DFT results

With r2SCAN+rVV10, we obtain for LaInN2 (P4/mmm) (pressure: 6 GPa) a theoretical band-gap energy of 0.0 eV.
With PBE, we obtain for LiAg2Al (Fm-3m) a mean atomic volume of 16 Å³/atom. Experiment gives it a volume of 15.74 Å³/atom (diffraction).
With r2SCAN, we obtain for PtCu6 (R-3m) ((0001) in-plane biaxial strain of -1%) a mean atomic volume of 12 Å³/atom.
Calculations on 2H-vanadium diselenide with PBE+D3(BJ) yield a volumetric mass density of 6.027 g/cm3, an avg. NN distance r_NN of 2.479 Å, an a of 3.294 Å, a c of 12.25 Å and an average of the 6 shortest interatomic distances from the V site of 2.479 Å.
Calculations on Hf2ZrTiS8 (P2/m) with PBE+D3(BJ) yield a mean atomic volume of 21 Å³/atom.
Calculations on LaPd5 (P6/mmm) with r2SCAN (remark: doubtful: it includes the strain energy of another functional's geometry) yield a formation energy per atom of -0.6 eV/atom.
Calculations on Hf2GeSiO8 (Pm) (under +1.5% shear between [001] and [010]) with HSE06@PBE yield a theoretical band-gap energy of 4.5 eV.
Calculations on 4H-SiC (P63mc) (-2.4% biaxial strain in the (0001) plane) with LDA yield a mean atomic volume of 10 Å³/atom. In the lab, unstrained SiC (24-layer polytype, R3m) shows a volume of 10.37 Å³/atom (diffraction).
Calculations on ScBi2AlO6 (P-6m2) with PBE yield a θ_D from elastic constants of 356.8 K.
With revPBE, we obtain for tungsten triselenide (P6/mmm) an electronic DOS in a window of about ±0.4 eV centered on the Fermi energy of 0.696 states/eV per atom.
Calculations on Mn2CoPd (P4/mmm) (uniaxial strain ∥ [001]: +2%, transverse dimensions constant) with PBEsol yield an avg. NN distance r_NN of 2.533 Å, a d_min(Co–first shell) of 2.492 Å and a maximum distance from Co to its first-shell neighbors of 2.492 Å.
Calculations on NbWSi4 (Amm2) (+2.4% biaxial strain in the (010) plane) with PBE (remark: doubtful) yield an E(ε) − E(0) of 14.09 meV/atom.
Calculations on ordered Ge0.0625Si0.9375 (Amm2) with rSCAN yield a theoretical band-gap energy of 0.7 eV.
With LDA, we obtain for MoRuCuAl6 (I4mm) a mean atomic volume of 16 Å³/atom.
With PBE, we obtain for GeSi5C6 (P3m1) ((0001) in-plane biaxial strain of -1.5%) a theoretical direct band gap of 3.099 eV.
With rVV10, we obtain for HfSiC2 (P6_3mc) (remark: doubtful: it includes the strain energy of another functional's geometry) a formation energy per atom of -0.1 eV/atom.
Calculations on Li2PbMgP2O8 (P-3) (-0.8% axial strain in the [11-20] direction) with PBE yield a mean atomic volume of 11 Å³/atom.
With PBE, we obtain for Ta2NbCN2 (Pm) (+2.25% axial strain in the [010] direction) an electronic DOS in a window of about ±0.2 eV centered on the Fermi energy of 0.232 states/eV per atom, an E(ε) − E(0) of 10.48 meV/atom and an applied uniaxial stress (σ > 0 for tension) of 12.45 GPa.
Calculations on In3GaS6 (R3) with MS2 (remark: doubtful: it includes the strain energy of another functional's geometry) yield a formation energy per atom of -0.6 eV/atom.
Calculations on Ga4AlN5 (I-4) with MACE-MPA-0 (machine-learned potential) yield a lowest zone-centre optic mode frequency (negative when imaginary) of 176.9 cm-1.
With PBEsol, we obtain for HfSiSe4 (P-4m2) a volumetric mass density of 6.542 g/cm3, an avg. NN distance r_NN of 2.530 Å, an a of 4.395 Å, a c of 6.866 Å and an average of the 4 shortest interatomic distances from the Si site of 2.506 Å.
Calculations on ZrVAl6 (P4/mmm) (under +2.25% shear between [110] and [001]) with PBEsol yield an avg. NN distance r_NN of 2.735 Å, a d_min(Zr–first shell) of 2.845 Å and a maximum distance from Zr to its first-shell neighbors of 2.919 Å.
Calculations on Mn3InC (Pm-3m) (treated as non-magnetic) with revPBE yield an electronic DOS in a window of about ±0.4 eV centered on the Fermi energy of 1.650 states/eV per atom.
With PBE, we obtain for Lu4GaNbO10 (Cc) an effective mass of electrons of 0.55 m_e.